DFT results

Q: What does GFN1-xTB (tight binding) give for 2H-tungsten(IV) selenide?
A: The B_0 is 55 GPa.
As measured, it has a bulk modulus of 72 GPa.

Task: estimate the DFT-PBEsol result for lithium metatitanate [Immm, no. 71].
Answer: B_0 134 GPa

Q: What does DFT (r2SCAN) give for intermetallic AgCd [Pm3̄m, no. 221]?
A: The B_0 is 88 GPa.

Task: estimate the DFT-PBEsol result for ordered Si₀.₅Sn₀.₅ [Fm3̄m, no. 225].
Answer: B_0 75 GPa

Q: What does PET-OMat-S (machine-learned potential) give for tin silicide (SnSi₅) [P3m1, no. 156]?
A: The B_0 is 74 GPa.

Q: What does r2SCAN+rVV10 give for lead tin oxide (Pb₃SnO) [Pm3̄m, no. 221] (constrained to the Ca₃SnO lattice)?
A: The B_0 is 109 GPa.

Q: What does Stillinger-Weber (force field) give for HgCd₂SeTe₂ [P3m1, no. 156]?
A: The B_0 is 46 GPa.

Task: estimate the DFT-PBE result for Co2CuAl [P4/mmm].
Answer: B_0 173 GPa

Task: estimate the MACE-MPA-0+D3(BJ) (machine-learned potential) result for Al₆Se₅S [Cm, no. 8].
Answer: B_0 39 GPa

Task: estimate the MACE-MPA-0 (machine-learned potential) result for NaLiTa2O6 [R3].
Answer: B_0 103 GPa

Task: estimate the DFT-PBE result for ordered Mg₀.₇₅Hg₀.₂₅O [Cmmm, no. 65].
Answer: B_0 139 GPa

Q: What does PET-OMat-S (machine-learned potential) give for intermetallic MnFePtNi [Pmm2, no. 25]?
A: The B_0 is 135 GPa.

Task: estimate the SevenNet-0 (machine-learned potential) result for CSi₉ [I4̄, no. 82].
Answer: B_0 92 GPa

Task: estimate the DFT-PBEsol result for wurtzite gallium monoarsenide [P6₃mc, no. 186].
Answer: B_0 68 GPa
As measured, GaAs (F-43m) has a bulk modulus of 75.4 GPa (single crystal, 298 K, from single-crystal elastic constants).

Q: What does PET-MAD-S 1.6 (machine-learned potential) give for PbCd4S5 [I4/mmm]?
A: The B_0 is 70 GPa.

Task: estimate the optB86b-vdW result for Ta [Im-3m].
Answer: B_0 206 GPa
When it is measured, the bulk modulus is 194 GPa (isothermal, pressure derivative fixed from ultrasonics, diamond anvil cell XRD).

Task: estimate the MACE-MPA-0 (machine-learned potential) result for NaLiTi4O8 [F-43m].
Answer: B_0 130 GPa

Q: What does DFT-PBE give for intermetallic AlSn [P6̄m2, no. 187]?
A: The B_0 is 48 GPa.

Q: What does DFT-PBE give for B2 IrAl [Pm-3m]?
A: The B_0 is 230 GPa.

Q: What does MACE-MPA-0 (machine-learned potential) give for In5Al2P2As5 [R3m]?
A: The B_0 is 61 GPa.

Q: What does DFT-PBE give for zinc-blende hafnium(IV) carbide?
A: The B_0 is 167 GPa.
In experiments on HfC (B1 NaCl, Fm-3m), the bulk modulus is 242 GPa (298 K).

Q: What does PET-OMAD-S (machine-learned potential) give for ordered Ta₀.₂₅Nb₀.₇₅P [C2, no. 5]?
A: The B_0 is 183 GPa.

Q: What does PET-MAD-S 1.6 (machine-learned potential) give for silver niobium sulfide (Ag₃NbS₄) [P4̄3m, no. 215]?
A: The B_0 is 22 GPa.

Task: estimate the DFT-PBEsol result for HfSi₄C₅ [I4̄, no. 82].
Answer: B_0 203 GPa

Task: estimate the DFT-PBEsol result for Cs₂SnBr₄Cl₂ [I4/mmm, no. 139].
Answer: B_0 11 GPa

Task: estimate the MACE-MPA-0 (machine-learned potential) result for α-germanium(II) telluride [R3m, no. 160].
Answer: B_0 31 GPa
Experimentally, it has a bulk modulus of 38.7 GPa (rhombohedral, ceramic, 300 K, derived from ultrasonic sound velocities).

Q: What does DFT (r2SCAN) give for B4 magnesium monoxide (constrained to the ZnO lattice)?
A: The B_0 is 125 GPa.
In experiments on unstrained MgO (periclase, Fm-3m), the bulk modulus is 162.2 GPa (adiabatic, ultrasonic).

Task: estimate the DFT (r2SCAN) result for TiGe₂O₆ [C2, no. 5].
Answer: B_0 24 GPa

Task: estimate the SevenNet-0 (machine-learned potential) result for MgMnO2 [P3m1].
Answer: B_0 92 GPa

Q: What does PET-OMAD-S (machine-learned potential) give for hafnium molybdenum nitride (Hf₂Mo₃N₅) [R3̄m, no. 166]?
A: The B_0 is 286 GPa.

Task: estimate the DFT-PBE result for cubic argentous oxide [Pn3̄m, no. 224].
Answer: B_0 72 GPa

Task: estimate the MACE-MPA-0 (machine-learned potential) result for Ga₂CO [P6̄m2, no. 187].
Answer: B_0 163 GPa